Formula & Space group & System & Functional & Remark & Result & measured \\
\hline
In2GaAl3Sb6 & Pm & neutral O(i), 24-site supercell & PBEsol & - & theoretical largest gap near EF 0.468 eV; theoretical energy gap between occupied and unoccupied states 0.468 eV & - \\
CuRhSiS4 & Imma & Pt(Rh), sublattice concentration 1/4 & HSE06 & - & theoretical largest gap near EF 1.218 eV; theoretical energy gap between occupied and unoccupied states 0.000 eV & - \\
Ba3InSe4Cl & I4/mcm & - & PBEsol+D3(BJ) & - & theoretical largest gap near EF 2.309 eV; theoretical energy gap between occupied and unoccupied states 2.309 eV & - \\
NaBa4CuC2O10 & I-42m & neutral Ba vacancy, 36-atom cell & r2SCAN & doubtful & theoretical largest gap near EF 2.338 eV & - \\
MgCd2ZnO4 & C2/m & Cu(Cd), sublattice concentration 1/8 & LDA & doubtful: the run may have ended in a false, metastable or unconverged electronic or spin state & theoretical largest gap near EF 0.249 eV; theoretical energy gap between occupied and unoccupied states 0.000 eV & - \\
cotunnite hafnium dioxide & - & Gd(Hf), 25% Gd substitution & r2SCAN & - & theoretical largest gap near EF 3.128 eV; theoretical energy gap between occupied and unoccupied states 0.484 eV & undoped HfO2 (phase not stated): band gap = 5.9 eV \\
AgCNS & Pnnm & Se(S), sublattice concentration 1/16 & r2SCAN & doubtful: the cell isn't fully relaxed & theoretical largest gap near EF 2.709 eV; theoretical energy gap between occupied and unoccupied states 2.709 eV & AgCNS (C2/c): band gap = 3.4 eV (powder, nanostructure, diffuse reflectance) \\
wurtzite gallium(III) phosphide & P6_3mc & - & DD-r2SCANH & - & theoretical largest gap near EF 2.299 eV; theoretical energy gap between occupied and unoccupied states 2.299 eV & GaP (wurtzite, P63mc): band gap = 2.13 eV (nanostructure, 4 K) \\
HgP2 & Pna2_1 & Cd(Hg), 12.5% Cd substitution & PBEsol & - & theoretical largest gap near EF 1.214 eV; theoretical energy gap between occupied and unoccupied states 1.214 eV & - \\
Mg2HgZnSe4 & I-42m & Be(Mg), sublattice concentration 1/8 & evGW@r2SCAN & - & theoretical largest gap near EF 2.429 eV; theoretical energy gap between occupied and unoccupied states 2.429 eV & - \\
Rb2VF4 & I4/mmm & Cs(Rb), sublattice concentration 1/8 & HSE06 & - & theoretical largest gap near EF 3.284 eV; theoretical energy gap between occupied and unoccupied states 3.284 eV; cell spin magnetic moment 0.000 Bohr magnetons; largest local magnetic moment (spin contribution) 2.432 Bohr magnetons & - \\
Rb3KAg2Sb2 & Pm & Te substituting for Sb (site 2 of 2), 1 in 8 & HSE06 & - & theoretical largest gap near EF 1.130 eV; largest local magnetic moment (spin contribution) 0.050 Bohr magnetons & - \\